{"formula": "C4 Mo1 Si3", "sg": "P3m1", "xc": "r²SCAN", "remark": "without LO-TO splitting", "top optical phonon [cm⁻¹]": 844}
{"formula": "Ge1 Si2", "sg": "P3m1", "xc": "GGA-PBEsol", "remark": "without LO-TO splitting", "top optical phonon [cm⁻¹]": 484}
{"formula": "NaCrSe2", "sg": "R-3m", "case": "+3% shear strain between [0001] and [1-100]", "xc": "PET-OMat-S (machine-learned potential)", "remark": "without LO-TO splitting", "top optical phonon [cm⁻¹]": 255}
{"formula": "ordered Sn0.5Ge0.5SSe", "sg": "P2/m", "xc": "rev-vdW-DF2", "remark": "without LO-TO splitting", "top optical phonon [cm⁻¹]": 307}
{"formula": "La1 O6 Sb1 Sr1 Zn1", "sg": "F-43m", "xc": "GGA-PBEsol", "remark": "without LO-TO splitting", "top optical phonon [cm⁻¹]": 760}
{"formula": "HfZrO3S", "sg": "Pmm2", "xc": "GGA-PBEsol", "remark": "without LO-TO splitting", "top optical phonon [cm⁻¹]": 612}
{"formula": "barium silicide", "sg": "P6/mmm", "case": "at 1.5 GPa", "observed": "BaSi2 (orthorhombic, Pnma): highest zone-centre phonon = 486 cm⁻¹ (film, Raman microscopy)", "xc": "SevenNet-0 (machine-learned potential)", "remark": "without LO-TO splitting", "top optical phonon [cm⁻¹]": 261}
{"formula": "HgS", "sg": "P3221", "observed": "highest zone-centre phonon = 342 cm⁻¹ (Raman and infrared spectroscopy)", "xc": "PET-OMAD-S (machine-learned potential)", "remark": "without LO-TO splitting", "top optical phonon [cm⁻¹]": 329}
{"formula": "rutile SnO2", "sg": "P42/mnm", "observed": "highest zone-centre phonon = 781 cm⁻¹ (Raman)", "xc": "RPBE", "remark": "without LO-TO splitting", "top optical phonon [cm⁻¹]": 701}
{"formula": "BaAl2SnO6", "sg": "R32", "xc": "MACE-MPA-0+D3(BJ) (machine-learned potential)", "remark": "without LO-TO splitting", "top optical phonon [cm⁻¹]": 740}
{"formula": "Fe4Co3Ni", "sg": "P4/mmm", "xc": "PET-OMat-S (machine-learned potential)", "remark": "without LO-TO splitting", "top optical phonon [cm⁻¹]": 261}
{"formula": "HfSSe", "sg": "C2/m", "case": "+2.25% shear strain between [010] and [001]", "xc": "PBE+D3(BJ)", "remark": "without LO-TO splitting", "top optical phonon [cm⁻¹]": 309}
{"formula": "Ag2 Cs2 Se4 Ti1", "sg": "P4_2/mcm", "case": "in the unit cell of Cs2Ag2TiS4", "xc": "GGA-PBEsol", "remark": "without LO-TO splitting", "top optical phonon [cm⁻¹]": 344}
{"formula": "Al1 Cu1 Ni1", "sg": "Pmmm", "xc": "MACE-MPA-0 (machine-learned potential)", "remark": "without LO-TO splitting", "top optical phonon [cm⁻¹]": 368}
{"formula": "half-Heusler ScNiBi", "xc": "DFT-LDA", "remark": "without LO-TO splitting", "top optical phonon [cm⁻¹]": 228}
{"formula": "cesium lead trichloride", "sg": "R3m", "xc": "SevenNet-l3i5 (machine-learned potential)", "remark": "without LO-TO splitting", "top optical phonon [cm⁻¹]": 115}
{"formula": "ordered In0.75Ga0.25", "sg": "Cmmm", "xc": "r²SCAN", "remark": "without LO-TO splitting", "top optical phonon [cm⁻¹]": 123}
{"formula": "ScZnInO4", "sg": "R3m", "case": "-2.4% uniaxial strain along [11-20]", "xc": "SevenNet-l3i5+D3(BJ) (machine-learned potential)", "remark": "without LO-TO splitting", "top optical phonon [cm⁻¹]": 612}
{"formula": "CuAu-ordered In0.5Ga0.5Sb", "case": "under biaxial strain of +2% in the (001) plane", "xc": "GGA-PBEsol", "remark": "without LO-TO splitting", "top optical phonon [cm⁻¹]": 197}
{"formula": "Ag1 B1 Mg1 O3", "sg": "C2/c", "case": "in the unit cell of NaMgBO3", "xc": "GGA-PBEsol", "remark": "without LO-TO splitting", "top optical phonon [cm⁻¹]": 1231}
{"formula": "Na1 Te2 Yb1", "sg": "R-3m", "xc": "GGA-PBE", "remark": "without LO-TO splitting", "top optical phonon [cm⁻¹]": 156}
{"formula": "ordered Hf0.25Ti0.75O2", "sg": "Cmmm", "case": "in the unit cell of GeTi3O8", "xc": "GGA-PBEsol", "remark": "without LO-TO splitting", "top optical phonon [cm⁻¹]": 881}
{"formula": "ordered In0.5Al0.5Sb", "sg": "P3m1", "case": "uniaxial strain ∥ [11-20]: +1.5%", "xc": "PET-MAD-S 1.6 (machine-learned potential)", "remark": "without LO-TO splitting", "top optical phonon [cm⁻¹]": 309}
{"formula": "In2GaAlP4", "sg": "Cm", "case": "-3% biaxial strain in the (001) plane, other dimensions held", "xc": "r²SCAN", "remark": "without LO-TO splitting", "top optical phonon [cm⁻¹]": 469}